CsPO2H2 (space group Pnma), phosphorus-site silicon (SiP), substituted fraction x = 1/8 by HSE06 => cell length a 8.656 Å, b 6.699 Å, c lattice constant 8.186 Å, average distance from the dopant site to its 4 nearest neighbors 1.557 Å, volume change per atom 0.681 %
VNb2Ti (space group F-43m) by r2SCAN (remark: doubtful: a missing or small moment may come from starting with too little spin, or none) => cell length a 6.428 Å, ρ_calc 7.119 g/cc, mean nearest-neighbor separation 2.783 Å, smallest interatomic separation 2.783 Å
CdP2 (space group Pna21), Al substituting for Cd, 1 in 8 by r2SCAN => cell length a 9.763 Å, b 5.398 Å, c lattice constant 5.235 Å, average distance from the dopant site to its 4 nearest neighbors 2.422 Å, volume change per atom -1.724 %
L12 Rh3Ti, titanium-site copper (CuTi), substituted fraction x = 1/8 by r2SCAN => cell length a 3.814 Å, average distance from the dopant site to its 12 nearest neighbors 2.681 Å, volume change per atom -0.495 %
Al3Ga2O8 (space group C2/m) by r2SCAN => cell length a 9.727 Å, b 5.710 Å, c lattice constant 4.896 Å
Gd4Ca3O9 (space group R3), calcium-site bismuth (BiCa) (site 3 of 3), substituted fraction x = 1/6 by PBEsol => cell length a 5.825 Å, c lattice constant 25.36 Å, average distance from the dopant site to its 3 nearest neighbors 2.316 Å, volume change per atom 1.202 %
GaIrS (space group Pmn21) by r2SCAN => cell length a 2.924 Å, b 5.437 Å, c lattice constant 6.151 Å
Zr4Hf4C7N (space group Cm) by r2SCAN => cell length a 5.714 Å, b 3.299 Å, c lattice constant 21.61 Å
Pd3Pt2 (space group I4/mmm) by r2SCAN => cell length a 2.770 Å, c lattice constant 19.57 Å
ZrBaN2 (space group I-42d) by r2SCAN => cell length a 6.006 Å, c lattice constant 8.622 Å
Fe3C (space group P6322) by r2SCAN => cell length a 4.665 Å, c lattice constant 4.321 Å [expt.: a = 4.77, c = 4.35 Å (ε)]
hexagonal GeSb4Te7, antimony-site rhenium (ReSb) (site 1 of 2), substituted fraction x = 1/12 by r2SCAN+rVV10 => cell length a 4.264 Å, c lattice constant 23.54 Å, average distance from the dopant site to its 6 nearest neighbors 2.711 Å, volume change per atom -1.734 %
BiAgBa (space group P63/mmc), bismuth-site arsenic (AsBi), substituted fraction x = 1/8 by r2SCAN => cell length a 4.938 Å, c lattice constant 9.309 Å, average distance from the dopant site to its 3 nearest neighbors 2.680 Å, volume change per atom -2.057 %
TiO (space group P-62m), Gd substituting for Ti (6-fold site), 1 in 18 by PBEsol => cell length a 5.001 Å, c lattice constant 2.877 Å, average distance from the dopant site to its 6 nearest neighbors 2.237 Å, volume change per atom 3.194 %
Sn4HfSe10 (space group P-3m1) by r2SCAN+D3(BJ) => cell length a 3.808 Å, c lattice constant 31.14 Å
Zn2Hg3Cd3Se8 (space group Cmm2), selenium-site phosphorus (PSe) (next to 2 Cd, 1 Hg and 1 Zn), substituted fraction x = 1/16 by r2SCAN => cell length a 8.457 Å, b 8.482 Å, c lattice constant 12.12 Å, average distance from the dopant site to its 4 nearest neighbors 2.448 Å, volume change per atom -0.966 %
Al2GaInP4 (space group I-4), aluminum-site germanium (GeAl) (site 2 of 2), substituted fraction x = 1/10 by r2SCAN => cell length a 5.593 Å, c lattice constant 11.12 Å, average distance from the dopant site to its 4 nearest neighbors 2.429 Å, volume change per atom 0.467 %
MoTaSe4 (space group Pmma), selenium-site sulfur (SSe) (next to 2 Mo and 1 Ta), substituted fraction x = 1/16 by r2SCAN+D3(BJ) => cell length a 12.87 Å, b 3.372 Å, c lattice constant 5.850 Å, average distance from the dopant site to its 3 nearest neighbors 2.422 Å, volume change per atom -0.767 %
GaCuSiO4 (space group I212121), silicon-site aluminum (AlSi), substituted fraction x = 1/4 by r2SCAN => cell length a 7.052 Å, b 6.515 Å, c lattice constant 6.904 Å, average distance from the dopant site to its 4 nearest neighbors 1.767 Å, volume change per atom 0.800 %
CaF2-type Al2Pt, platinum-site germanium (GePt), substituted fraction x = 1/16 by r2SCAN => cell length a 5.912 Å, average distance from the dopant site to its 8 nearest neighbors 2.653 Å, volume change per atom 0.402 %
ZnCdO2 (space group R3m) by r2SCAN => cell length a 6.725 Å, c lattice constant 34.04 Å
V4AuC2S (space group P-6m2), Ti substituting for V (site 2 of 2), 1 in 16 by r2SCAN => cell length a 3.050 Å, c lattice constant 11.80 Å, average distance from the dopant site to its 3 nearest neighbors 2.092 Å, volume change per atom 0.720 %
Y4CNSe2 (space group P2/m) by r2SCAN => cell length a 6.434 Å, b 3.722 Å, c lattice constant 6.854 Å
Al2Ga3As5 (space group Cm), arsenic-site silicon (SiAs) (site 1 of 5), substituted fraction x = 1/15 by r2SCAN => cell length a 6.946 Å, b 4.014 Å, c lattice constant 16.48 Å, average distance from the dopant site to its 4 nearest neighbors 2.391 Å, volume change per atom -0.208 %
HgSr2O2Br2 (space group C2/m) by HSE06 => cell length a 12.01 Å, b 4.050 Å, c lattice constant 8.142 Å
HgSbAs (space group P3m1) by PBEsol => cell length a 3.961 Å, c lattice constant 5.515 Å
2H-NbTe2 by r2SCAN+D3(BJ) => cell length a 3.692 Å, c lattice constant 13.49 Å, ρ_calc 7.260 g/cc, mean nearest-neighbor separation 2.795 Å, average layer-to-layer distance 6.745 Å [expt.: NbTe2 (hexagonal): density = 7.6 g/cm³ (298 K)]
Al6InYN8 (space group Pm), aluminum-site tin (SnAl) (site 2 of 6), substituted fraction x = 1/12 by r2SCAN => cell length a 5.576 Å, b 3.250 Å, c lattice constant 10.80 Å, average distance from the dopant site to its 4 nearest neighbors 2.088 Å, volume change per atom 3.105 %
ZrHf3S2Se6 (space group P3m1), sulfur-site phosphorus (PS) (site 1 of 2), substituted fraction x = 1/8 by r2SCAN+D3(BJ) => cell length a 3.732 Å, c lattice constant 24.27 Å, average distance from the dopant site to its 3 nearest neighbors 2.547 Å, volume change per atom -0.856 %
AlWO4 (space group Cmmm), oxygen-site silicon (SiO) (next to 1 Al and 2 W), 25% Si substitution by r2SCAN => cell length a 6.389 Å, b 8.151 Å, c lattice constant 2.766 Å, average distance from the dopant site to its 3 nearest neighbors 2.550 Å, volume change per atom 21.29 %
hexagonal GaP by r2SCAN => cell length a 3.842 Å, c lattice constant 6.336 Å [expt.: GaP (P63mc): a = 3.842, c = 6.335 Å (nanostructure, synchrotron X-ray diffraction)]
Ca2RuH6 (space group Fm-3m), La substituting for Ca, 1 in 8 by r2SCAN => cell length a 7.237 Å, average distance from the dopant site to its 12 nearest neighbors 2.584 Å, volume change per atom 2.184 %